tetragonal ZrAgGe₂ [P4/nmm] by HSE → volume per atom 18.0 A^3/atom
InAlP2 [P-4m2], at 2 GPa by PET-OMAD-S (machine-learned potential) → volume per atom 22.2 A^3/atom
triclinic C₄N₅Te₃ [P1̄] by r2SCAN+D3(BJ) → volume per atom 16.4 A^3/atom
monoclinic NbOBr₂ (niobium oxide dibromide) [C2/m] by r2SCAN+D3(BJ) → volume per atom 22.7 A^3/atom
tetragonal S (sulfur) [I4/mmm], under 3 GPa by optB88-vdW → volume per atom 20.6 A^3/atom; vs experiment: S (Fddd) at ambient pressure: volume 25.76 Å³/atom (298 K, diffraction)
Ba2FePtO6 [Fm-3m], +0.8% biaxial strain in the (110) plane by MACE-MPA-0 (machine-learned potential) → volume per atom 13.6 A^3/atom
Ba2FeCu3Ga10 [Cm], at 2.5 GPa by r²SCAN → volume per atom 18.0 A^3/atom
trigonal MgZnS₂ [P3m1] by r²SCAN → volume per atom 21.1 A^3/atom